First-principles data

rutile magnesium fluoride, biaxial ε∥ = +1.5%, (001) plane | r2SCAN | calculated band gap 7.7 eV; vs lab value: unstrained MgF2 (P42/mnm): optical gap = 11.8 eV (single crystal, approximate one-photon absorption edge)
B2 HfCo (Pm-3m, no. 221) | WC (remark: not the ground state; doubtful) | magnetic moment 0.4 μB per atom
C40 tantalum digermanide | WC | calculated band gap 0.0 eV; vs lab value: band gap = 0 eV (C40, a metal, no gap)
FeCo3S8 (R-3) | PW91 | magnetic moment 0.2 μB per atom
ordered Mg0.4Zn0.6O (Imm2, no. 44), ε = +2% along [100], all other strain components zero | PBEsol | mean distance to the nearest neighbour 1.983 Å | shortest distance from O to its first shell of neighbours 1.980 Å | longest distance from O to its first shell of neighbours 1.999 Å
Ga4AlAsPSb3 (Cm, no. 8), +1.5% uniaxial strain parallel to [001] | PBE+D4 (remark: doubtful: the gap is so narrow that the bands may be crossed or inverted) | calculated band gap 0.1 eV
half-Heusler HfNiSi, biaxial ε∥ = -0.75%, (001) plane | PW91 | lowest optical phonon at the zone centre (negative if imaginary) 238.5 cm⁻¹
2H-tungsten diselenide (P63/mmc, no. 194), biaxial ε∥ = -3%, (0001) plane | HSE03 | calculated smallest direct gap 2.025 eV; vs lab value: WSe2 (P63/mmc): smallest direct gap = 1.69 eV (as the energy of the A exciton, extrapolated to 0 K, by reflectance contrast spectroscopy, on a flake 20 nm thick)
ordered Pd2Ge0.75Si0.25 (Pmm2, no. 25) | LAK (remark: doubtful: it includes the strain energy of another functional's geometry) | formation energy -0.3 eV per atom
bismuth telluride (R-3m, no. 166), biaxial ε∥ = -1%, (0001) plane | r2SCAN+rVV10 | volume 35 Å³ per atom; vs lab value: unstrained Bi2Te3 (R-3m): volume = 33.95 Å³/atom (diffraction)
NiPd3Ge4 (Pm), +2.4% biaxial strain in the (001) plane | PBEsol | longest distance from Pd to its first shell of neighbours 2.999 Å | strain normal to the (001) plane -2.741 %
GeIn3SbSe7 (P3m1, no. 156), with the lattice vectors of GeBi3SbSe7 | rev-vdW-DF2 (remark: doubtful: the gap is so narrow that the bands may be crossed or inverted) | calculated smallest direct gap 0.492 eV
Ga3PAs2 (I-4m2) | PET-OMAD-S (machine-learned potential) | shear modulus (Hill average) 38.46 GPa | Young's modulus (Hill average) 97.17 GPa | elastic constant C11 128.7 GPa | elastic constant C12 25.99 GPa | elastic constant C13 51.01 GPa | elastic constant C33 102.2 GPa
ordered Cd0.5Zn0.5O (P3m1, no. 156), biaxial ε∥ = +1%, (0001) plane | PBE (remark: doubtful: the gap is so narrow that the bands may be crossed or inverted) | calculated band gap 0.0 eV
InGaSbAs (P3m1) | PBEsol | density 5.566 g/cm³ | mean distance to the nearest neighbour 2.599 Å | lattice constant a 4.294 Å | lattice constant c 21.37 Å | mean distance from the Sb site to its 4 nearest neighbours 2.704 Å
ordered Sc0.75In0.25N (C2/m, no. 12) | PET-MAD-S 1.6 (machine-learned potential) | volume 12 Å³ per atom
ordered In0.25Ga0.75As (Cm, no. 8), Cm site ordering, fraction of unlike pairs = 46% | PBE+D4 (remark: doubtful: it includes the strain energy of another functional's geometry) | formation energy -0.2 eV per atom
body-centered cubic molybdenum | PBE | density of states within about 0.2 eV of the Fermi level 0.636 states/eV per atom | shear modulus (Hill average) 117.5 GPa | Young's modulus (Hill average) 305.8 GPa | elastic constant C11 454.1 GPa | elastic constant C12 158.5 GPa | elastic constant C44 100.7 GPa; vs lab value: shear modulus = 125.6 GPa, Young's modulus = 320 GPa (bcc), C11 = 460 GPa (bcc, single crystal, 298 K), C12 = 176 GPa (bcc, single crystal, 298 K), C44 = 111 GPa (single crystal, 298 K)
ordered Ga0.875Al0.125Sb (Pmm2, no. 25), biaxial ε∥ = -0.8%, (001) plane | PBEsol | calculated band gap 0.1 eV
Pt3PdGeSi3 (Pm, no. 6), biaxial ε∥ = -0.5%, (100) plane | PBE | density of states within about 0.2 eV of the Fermi level 0.250 states/eV per atom | energy relative to the unstrained cell 0.546 meV/atom | mean in-plane stress, positive in tension -1.163 GPa
ordered EuS0.5Te0.5 (P4/mmm, no. 123) | PBE | formation energy -1.8 eV per atom
NbMoO4, 2D slab, isotropic in-plane strain of +2.4% | MACE-MPA-0 (machine-learned potential) | energy relative to the unstrained cell 23.10 meV/atom | mean in-plane stress, positive in tension 5.654 N/m
cesium peroxide (Immm, no. 71), +2% uniaxial strain parallel to [001] | WC | electron effective mass 0.58 electron masses
Fe3SSe2 (P63/mmc, no. 194) | WC | density of states within about 0.4 eV of the Fermi level 1.106 states/eV per atom | spin polarisation near the Fermi level -43.97 % | largest spin moment on one atom 2.585 μB
zincblende indium phosphide | HSE06@PBE | calculated smallest direct gap 1.482 eV; vs lab value: band gap = 1.3 eV (p-type)
W2MoCrN4 (P-3m1, no. 164), ε = +1.5% along [11-20], all other strain components zero | PBEsol (remark: doubtful) | density of states within about 0.2 eV of the Fermi level 0.467 states/eV per atom | energy relative to the unstrained cell 4.098 meV/atom | uniaxial stress, positive in tension 9.736 GPa
Cd3Sn2MgO6 (P4mm, no. 99) | r2SCAN (remark: doubtful: it includes the strain energy of another functional's geometry) | formation energy -1.2 eV per atom
Li2GaAlO4 (C2/m, no. 12), biaxial ε∥ = +3%, (001) plane | PET-MAD-S 1.6 (machine-learned potential) | energy relative to the unstrained cell 12.15 meV/atom | mean in-plane stress, positive in tension 7.219 GPa
Ti3V2N5 (R-3m, no. 166), at 15 gigapascals | PBEsol | volume 9 Å³ per atom
Ga3P2As (P3m1, no. 156), biaxial ε∥ = -0.8%, (0001) plane | PBEsol | volume 21 Å³ per atom
hafnium oxide (Pca21, no. 29), biaxial ε∥ = -1.5%, (001) plane | PBE | lattice constant a 5.189 Å | lattice constant b 4.972 Å | lattice constant c 5.126 Å | density 10.57 g/cm³ | mean distance to the nearest neighbour 2.057 Å | shortest distance from O to its first shell of neighbours 2.026 Å; vs lab value: unstrained HfO2 (phase not stated): density = 10.2 g/cm³
FePtNi6 (Pmm2), -1% biaxial strain in the (001) plane | EAM (force field) | energy relative to the unstrained cell 1.913 meV/atom | mean in-plane stress, positive in tension -2.800 GPa